DFT results

| crystal | space group | system | experiment | method | remark | result |
|---|---|---|---|---|---|---|
| orthorhombic TiVO4 | Pnc2, orthorhombic | -3% [001] uniaxial strain | - | DFT-r2SCAN | doubtful: the run may have ended in a false, metastable or unconverged electronic or spin state | DOS near E_F (about ±0.4 eV) 0.377 states/eV per atom; largest local spin magnetic moment μ_spin 1.037 μB; strain energy E_s 12.09 meV per atom; uniaxial stress (tension positive) -6.691 GPa |
| monoclinic Ti4TaW3C4 | Cm, monoclinic | +1% (001) biaxial strain | - | DFT-PBEsol | - | DOS near E_F (about ±0.4 eV) 0.663 states/eV per atom; strain energy E_s 2.506 meV per atom; average in-plane stress (σ_xx + σ_yy)/2 (tensile > 0) 3.162 GPa |
| LaPt2Zn | P63/mmc | on the lattice of LaNi2Zn | - | WC | doubtful: the average over energy may be far from the value at the Fermi level itself, and can even change the other way | DOS near E_F (about ±0.4 eV) 0.418 states/eV per atom |
| Hf2Si4C5 | R-3m | - | - | DFT-r2SCAN | - | DOS near E_F (about ±0.4 eV) 0.184 states/eV per atom |
| hexagonal MnB2 | P6/mmm, hexagonal | - | ordered moment 2.6 μB (powder, for Mn, neutron diffraction) | AM05 | - | DOS near E_F (about ±0.4 eV) 0.281 states/eV per atom; largest local spin magnetic moment μ_spin 2.124 μB |
| Nb3VO8 | Cmmm | - | - | DFT-PBEsol | - | DOS near E_F (about ±0.4 eV) 0.471 states/eV per atom; spin polarisation of the electronic states near the Fermi level 28.50 %; largest local spin magnetic moment μ_spin 1.838 μB |
| trigonal WMoRh3Al7 | P312, trigonal | - | - | DFT-PBE | doubtful | DOS near E_F (about ±0.4 eV) 0.649 states/eV per atom |
| hexagonal WAl5 | P6_322, hexagonal | +1.6% [0001] uniaxial strain | - | DFT (LDA) | - | DOS near E_F (about ±0.4 eV) 0.183 states/eV per atom; strain energy E_s 3.215 meV per atom; uniaxial stress (tension positive) 4.221 GPa |
| orthorhombic ordered Hf0.5Zr0.5NbO4 | Pmm2, orthorhombic | -1% (001) biaxial strain | - | PW91 | doubtful: the average over energy may be far from the value at the Fermi level itself, and can even change the other way | DOS near E_F (about ±0.4 eV) 0.484 states/eV per atom |
| trigonal Pb6O | P-31c, trigonal | -1% (0001) biaxial strain | - | DFT-PBE | - | DOS near E_F (about ±0.4 eV) 0.462 states/eV per atom; average in-plane stress (σ_xx + σ_yy)/2 (tensile > 0) -0.361 GPa |
| trigonal ordered ReS1.25Se0.75 | P3m1, trigonal | - | - | optB88-vdW | - | DOS near E_F (about ±0.4 eV) 0.751 states/eV per atom |
| monoclinic ordered Hf0.5Ti0.5Mo0.5W0.5O4 | Pm, monoclinic | - | - | DFT-PBEsol | - | DOS near E_F (about ±0.4 eV) 0.479 states/eV per atom; spin polarisation of the electronic states near the Fermi level 17.07 %; largest local spin magnetic moment μ_spin 1.072 μB |